[r2SCAN] Cu₂YGeSi (I4mm, #107): mean atomic volume = 16.1 Å^3/atom
[r²SCAN+rVV10] La2RhTe (R-3m): mean atomic volume = 29.9 Å^3/atom
[r2SCAN] Ir₁₂Y₂Si₇ (P3̄, #147): mean atomic volume = 15.0 Å^3/atom
[r2SCAN] Ga₉K₂Cs (I4̄m2, #119): mean atomic volume = 24.5 Å^3/atom
[r²SCAN+rVV10] La4GaTeS2 (P2/m): mean atomic volume = 28.8 Å^3/atom
[r2SCAN] AgGaS2 (Pmn21): mean atomic volume = 21.8 Å^3/atom [experiment: AgGaS2 (I-42d): volume = 21.30 Å³/atom (diffraction)]
[r2SCAN] GaPdSc₄ (Cm, #8): mean atomic volume = 21.2 Å^3/atom
[r²SCAN+rVV10] C6H9N3OS (P21/c): mean atomic volume = 9.4 Å^3/atom [experiment: volume = 9.88 Å³/atom (293 K, diffraction)]